DFT results

When trigonal diantimony tritelluride in #164 (ε = +3% along [1$\bar{1}$00], all other strain components zero) is calculated with HSE06+D3, the calculated band gap is 0.58 eV. In the lab, unstrained Sb2Te3 (rhombohedral tetradymite-type, R-3m) shows a band gap of 0.26 eV (4.2 K, tunnelling spectroscopy).
We ran HSEsol on monoclinic ScVTa$_2$O$_8$ in #3 ((001) plane strained biaxially by +3%) and found that its calculated band gap is 2.79 eV.
When orthorhombic HfWTi$_2$Si$_4$ in #25 (pressure: 12 GPa) is calculated with DFT (PBEsol), the calculated band gap is 0.00 eV.
We ran BEEF-vdW on tetragonal Pt$_4$NiAg in #123 (opposite spins on successive (001) layers) and found that its calculated band gap is 0.00 eV.
We ran DFT (PBEsol) on Nb4Pd3PtSi8 in I-42m and found that its calculated band gap is 0.00 eV.
We ran rev-vdW-DF2 on ZrAu2 in Cmmm and found that its calculated band gap is 0.00 eV.
We ran HSE06+D3(BJ) on monoclinic C$_{10}$H$_{24}$P$_2$O$_4$ in #12 (under uniaxial strain of +2% in the [001] direction) and found that its calculated band gap is 4.85 eV.
We ran PBE0-1/3 on rhombohedral SrBiFeNbO$_6$ in #146 ((0001) plane strained biaxially by -1.5%) and found that its calculated band gap is 3.78 eV.
When Pd6Ag2B in Fm-3m is calculated with HSEsol, the calculated band gap is 0.00 eV.
When orthorhombic Hf$_4$CoCu$_3$ in #25 is calculated with BLYP, the calculated band gap is 0.00 eV.
When monoclinic Pt$_2$Sn$_3$ in #11 is calculated with DFT (PBEsol), the calculated band gap is 0.00 eV.
When trigonal IrCoPbO$_6$ in #163 is calculated with vdW-DF-cx, the calculated band gap is 0.00 eV.
We ran HSE06 hybrid DFT on triclinic Co$_3$RuNi$_4$Si$_4$ in #2 and found that its calculated band gap is 0.00 eV.
We ran GW (G₀W₀@HSE06) on Sn2HfF8 in C2/m (-0.75% biaxial strain in the (001) plane) and found that its calculated band gap is 6.83 eV.
When tetragonal LiMnAu$_4$Zn$_2$ in #123 (using the MnFeAu$_4$Zn$_2$ cell parameters) is calculated with r2SCAN meta-GGA, the calculated band gap is 0.00 eV.
When orthorhombic TiPd martensite (under uniaxial strain of -1.2% in the [100] direction) is calculated with HSE06 hybrid DFT, the calculated band gap is 0.00 eV.
When Ga4AlP5 in I-4m2 (at 3 GPa) is calculated with HSE06 hybrid DFT, the calculated band gap is 2.22 eV.
When Pt2Mo-type VNi$_2$ (shear strain of +1.5% between the [010] and [100] directions) is calculated with HSE06 hybrid DFT, the calculated band gap is 0.00 eV.
When SnO2 in Fd-3m is calculated with GW (G₀W₀@r2SCAN), the calculated band gap is 4.01 eV. In the lab, SnO2 (P42/mnm) shows a band gap of 3.5 eV (n-type electrode).
We ran HSE06+D3(BJ) on C2H4N4 in P21/c and found that its calculated band gap is 6.17 eV.
We ran rev-vdW-DF2 on hexagonal InBi$_2$ in #191 (under uniaxial strain of +0.8% in the [1$\bar{1}$00] direction) and found that its calculated band gap is 0.00 eV.
When ScOI in C2/m (-3% biaxial strain in the (100) plane, other dimensions held) is calculated with r2SCAN+D3(BJ), the calculated band gap is 2.21 eV.
We ran HSE06 hybrid DFT on hexagonal CdZnSSe in #186 (using the MgZnSSe cell parameters) and found that its calculated band gap is 2.49 eV. As measured, Cd0.5Zn0.5S0.5Se0.5 (wurtzite, P63mc) has a band gap of 2.45 eV (film, 300 K, optical transmission).
We ran BLYP on HgAl4As4Se in R3m and found that its calculated band gap is 1.27 eV.